{"compound": "TiNbO4", "space_group": "I-4m2, No. 119", "method": "r2SCAN+rVV10", "density of states N(E) averaged over approximately EF ± 0.2 eV [states/eV per atom]": 0.433, "spin polarization near the Fermi level [%]": 73.38, "maximum spin magnetic moment on a single atom [μ_B]": 0.367}
{"compound": "C40 TaSi2", "expt.": "volume = 14.47 Å³/atom (diffraction)", "method": "LDA", "V/N [Å3/atom]": 14.1}